{"compound": "ZnGa2GeN4", "space_group": "#31", "method": "hybrid DFT (HSE06)", "computed smallest direct gap [eV]": 3.23, "observed": "ZnGa2GeN4 (alloy, P63mc): band gap 3.02 eV"}
{"compound": "CuV5O12", "space_group": "C2/m", "method": "DFT (r2SCAN)", "computed band-gap energy [eV]": 0.0}
{"compound": "HfMoO4", "space_group": "#65", "method": "r²SCAN+rVV10", "remark": "the magnetic order is undecided", "maximum magnetic moment on an individual atom [μ_B]": 1.15, "magnetic polarization J [T]": 0.33, "energy of the lowest non-ferromagnetic order relative to the ferromagnetic state [meV per magnetic atom]": 2}
{"compound": "Sr2MgTeO6", "space_group": "#12", "method": "G₀W₀@r²SCAN", "one-shot GW band gap [eV]": 5.74}
{"compound": "Li2Sn2Se3", "space_group": "C2/m", "method": "HSE06 with spin-orbit coupling", "offset of the lowest direct bandgap above the fundamental bandgap (HSE06 hybrid functional with spin–orbit interaction) [eV]": 0.51, "HSE06 band gap reduction due to spin-orbit coupling [eV]": 0.04}
{"compound": "alpha-Nb2C", "space_group": "#62", "method": "DFT (LDA)", "D_calc [g cm⁻³]": 8.09, "E_hull (compound itself excluded from the hull) [meV atom⁻¹]": -33, "density of states at the Fermi level [per eV per atom]": 0.30, "observed": "Nb2C (phase not stated): density 7.8 g/cm³"}
{"compound": "Ti4GaC3 MAX phase", "system": "neutral gallium vacancy (V_Ga)", "method": "DFT (r2SCAN)", "total magnetic moment change ΔM upon vacancy formation [μ_B]": 0.00}
{"compound": "jervisite (NaScSi2O6)", "method": "hybrid DFT (HSE06)", "average volume per atom [Å³/atom]": 11, "observed": "volume 11.38 Å³/atom (diffraction)"}
{"compound": "Rb2HgSnTe4", "space_group": "I-42m", "system": "start: r²SCAN", "method": "GW (G₀W₀@r²SCAN)", "computed band-gap energy [eV]": 1.6}
{"compound": "AgZn3GaS5", "space_group": "#1", "method": "r²SCAN+rVV10", "area fraction of the dominant facet family in the Wulff shape [%]": 20}
{"compound": "Sr", "space_group": "Im-3m", "method": "r²SCAN+rVV10", "formation energy [eV per atom]": 0.0}
{"compound": "Tb2PbO", "space_group": "#129", "method": "vdW-DF-cx", "remark": "4f moments left out", "magnetic moment [μ_B/atom]": 0.0}
{"compound": "ZrNbSi", "space_group": "#62", "method": "DFT (r2SCAN)", "computed band-gap energy [eV]": 0.0}
{"compound": "GdMn3V4O12", "space_group": "#204", "method": "hybrid DFT (HSE06)", "computed band-gap energy [eV]": 1.5}
{"compound": "Zr3SiO8", "space_group": "#121", "method": "hybrid DFT (HSE06)", "magnetic moment [μ_B/atom]": 0.0}
{"compound": "Y3GaO6", "space_group": "Ia-3", "method": "DFT (r2SCAN)", "formation energy [eV per atom]": -3.3}
{"compound": "HfRh", "space_group": "Pm-3m", "method": "DFT (r2SCAN)", "D_calc [g cm⁻³]": 13.56, "energy of cohesion [eV per atom]": 6.78, "density of states at the Fermi level [per eV per atom]": 0.864}
{"compound": "PuInBi2", "space_group": "P4/mmm", "method": "DFT (r2SCAN)", "formation energy [eV per atom]": -0.4}
{"compound": "BeCr2O4 (100)", "space_group": "#62", "method": "HSE06, as a correction to r²SCAN+rVV10", "remark": "about 1.5 eV more on a face of like energy", "HSE06 ionisation potential (IP) [eV]": 5.54, "depth of the HSE06 conduction band edge below the vacuum level at the most stable surface [eV]": 0.93}
{"compound": "Y2AsS", "space_group": "R-3m", "method": "r²SCAN+rVV10", "magnetic moment [μ_B/atom]": 0.0}
{"compound": "Na2SnSe3", "space_group": "#14", "method": "DFT (r2SCAN)", "average volume per atom [Å³/atom]": 28}
{"compound": "TaNbO4", "space_group": "#15", "method": "hybrid DFT (HSE06)", "formation energy [eV per atom]": -2.7}
{"compound": "ScMo", "space_group": "Fd-3m", "system": "(110) surface", "method": "DFT (r2SCAN)", "γ_surf [J m-2]": 1.4}
{"compound": "NaLa2Ag3Te8", "space_group": "#99", "method": "r²SCAN+rVV10", "average volume per atom [Å³/atom]": 29}
{"compound": "LiInW2O8", "space_group": "C2/c", "method": "DFT (r2SCAN)", "D_calc [g cm⁻³]": 7.41, "E_hull (compound itself excluded from the hull) [meV atom⁻¹]": -37, "energy of cohesion [eV per atom]": 5.84, "observed": "density 7.31 g/cm³ (single crystal)"}
{"compound": "SrSi2O5", "space_group": "#64", "method": "DFT (r2SCAN)", "average volume per atom [Å³/atom]": 10}
{"compound": "BaSr5O6", "space_group": "#12", "method": "hybrid DFT (HSE06)", "computed smallest direct gap [eV]": 4.44, "computed Eg^SOC [eV]": 4.41}
{"compound": "CaAgBi2", "space_group": "#129", "method": "r²SCAN+rVV10", "average volume per atom [Å³/atom]": 27}
{"compound": "Ca4Ir6O19", "space_group": "#197", "method": "DFT (r2SCAN)", "formation energy [eV per atom]": -1.5}
{"compound": "Ag4TiIr3(SO4)8", "space_group": "P-1", "method": "r²SCANh", "computed band-gap energy [eV]": 2.4}
{"compound": "A-site-ordered perovskite YCu3Mn4O12", "method": "DFT (r2SCAN)", "magnetic moment [μ_B/atom]": 0.5, "observed": "saturation moment per atom 0.47 μB"}
{"compound": "CaMnC", "space_group": "P42/nnm", "system": "(112) surface, slab: large", "method": "DFT (r2SCAN)", "H adsorption energy (r2SCAN) [eV]": -0.95, "N adsorption energy (r2SCAN) [eV]": -1.74, "E_ads(H) − E_ads(N) (r2SCAN) [eV]": 0.79}